## C4H20B4Cl2N2O6 (P-1, triclinic), ε_[010] = +2.4%, uniaxial
HSE06+D3 results
theoretical band gap: 5.38 eV

## CuMnO2 (P-1, triclinic)
SCAN results
theoretical band gap: 1.04 eV

## TiMo3Se2Te6 (P3m1, trigonal), under biaxial strain of -1.5% in the (0001) plane
mBEEF results
remark: doubtful: so small a gap may close between the k-points
theoretical band gap: 0.05 eV

## Mg4S2SeTe (P-4m2, tetragonal)
HSEsol results
theoretical band gap: 2.35 eV

## ferroelectric LN (R3c, rhombohedral), strained +2.25% in shear between [0001] and [11-20]
HSE results
theoretical band gap: 5.05 eV
measured: unstrained LiNbO3 (trigonal, R3c): band gap = 4.0 eV

## P4SeO7 (P-1, triclinic), under 6 GPa pressure
r2SCAN+D3(BJ) results
theoretical band gap: 3.42 eV

## C18H10Cl2O2S2 (P-1, triclinic), under 3 GPa pressure
HSE06+D3(BJ) results
theoretical band gap: 1.83 eV
measured: C18H10Cl2O2S2 (P-1) at ambient pressure: optical gap = 2.08 eV (295 K, optical spectroscopy)

## Ca2Au4Zn3Ga (P-4m2), -3% uniaxial strain along [110]
MS-B86bl results
theoretical band gap: 0.00 eV